Simulation summary

Crystal  Symmetry  Case  Functional  Remark  Result  experiment
Sc3SbTe  Pnma  -  DFT-PBEsol  -  calculated band-gap energy 0.00 eV  -
orthorhombic NaMgSbO₄  #60  -  DFT-r2SCAN  -  density 4.68 g/cm^3; cohesive energy 4.49 eV/atom  -
rhombohedral LiTaN₂  #166  -  DFT-r2SCAN  -  density 8.61 g/cm^3; energy above the convex hull of competing phases 47 meV atom⁻¹; cohesive energy 6.01 eV/atom  -
Ruddlesden-Popper Ba2PbO4  I4/mmm  -  DFT-r2SCAN  -  net magnetization 0.00 μ_B/atom  -
Au17InAl18S36  Amm2  -  DFT-HSE06  -  calculated band-gap energy 1.12 eV  -
monoclinic YAg₅Te₄  #13  -  DFT-r2SCAN  -  electronic contribution to the dielectric constant from r2SCAN 11.65  -
triclinic Zn₁₂Sn₅Si₇N₂₄  #1  -  r2SCAN+rVV10  -  cell volume per atom 11.4 Å³ per atom  -
orthorhombic Na₃As  #63  -  r2SCAN+rVV10  -  net magnetization 0.00 μ_B/atom  -
monoclinic Cd₁₂As₇Te₂  #12  (511) face  DFT-r2SCAN  -  vacuum work function 5.22 eV  -
tetragonal PbCu₂SiS₄  #121  -  DFT-HSE06  -  calculated band-gap energy 1.96 eV  PbCu2SiS4 (α, trigonal): band gap 1.69 eV
Ba2Si3O8  P21/c  -  DFT-r2SCAN  -  G-modulus 34 GPa; elastic modulus 87 GPa  -
monoclinic Mo₄Ni₆Ge₂C  #6  spin-restricted  DFT-r2SCAN  -  density 9.41 g/cm^3; cohesive energy 5.11 eV/atom; Fermi-level density of states 0.806 per eV per atom  -
orthorhombic CsHf₂₀HTe₈  #25  -  r2SCAN+rVV10  with spin-orbit coupling  energy above the convex hull of competing phases 51 meV atom⁻¹  -
RhPd5  P-3m1  -  DFT-r2SCAN  -  maximum local magnetic moment 1.22 μB; magnetisation μ_0M 0.43 T; absolute spin polarisation at the Fermi level 42 %; energy by which FM order is favored over the best competing order 25 meV per magnetic atom  -
monoclinic NaAlSe₂  #9  (111) face  DFT-r2SCAN  may be polar  γ_surf 0.39 J/m2  -
monoclinic ScTa₂₄As₁₆S₁₆  #6  -  DFT-r2SCAN  -  bulk modulus B 107 GPa  -
orthorhombic CsTaTeO₆  #74  neutral V(O) defect  r2SCAN with the RPA's correction  -  oxygen vacancy energy E_vac with the random-phase approximation (RPA) correction 2.64 eV  -
pyrite-type CdSe₂  -  -  r2SCAN+rVV10  -  net magnetization 0.00 μ_B/atom  -
orthorhombic Rb₂SrO₂  #60  elements: metals  DFT-HSE06  -  lowest antisite pair formation energy 0.66 eV  -
Ti2RuOs  Fm-3m  (111) surface  DFT-r2SCAN  -  vacuum work function 3.77 eV  -
hexagonal LaNi₂Al₃  #191  -  DFT-r2SCAN  -  cell volume per atom 16.8 Å³ per atom  LaNi2Al3 (Cmcm): volume 17.06 Å³/atom (diffraction)
trigonal Au₂Hf₂Ti₂N₃  #164  spin-restricted  DFT-r2SCAN  -  density 12.39 g/cm^3; cohesive energy 6.20 eV/atom; Fermi-level density of states 0.669 per eV per atom  -
rhombohedral CO₂  #166  -  r2SCAN+rVV10  -  cell volume per atom 13.6 Å³ per atom  CO2 (Pa-3): volume 14.82 Å³/atom (150 K, diffraction)
monoclinic Hf₅NbSi₁₀As₂  #11  -  DFT-r2SCAN  -  density 7.94 g/cm^3; energy above the convex hull of competing phases 24 meV atom⁻¹; cohesive energy 5.64 eV/atom; Fermi-level density of states 0.16 per eV per atom  -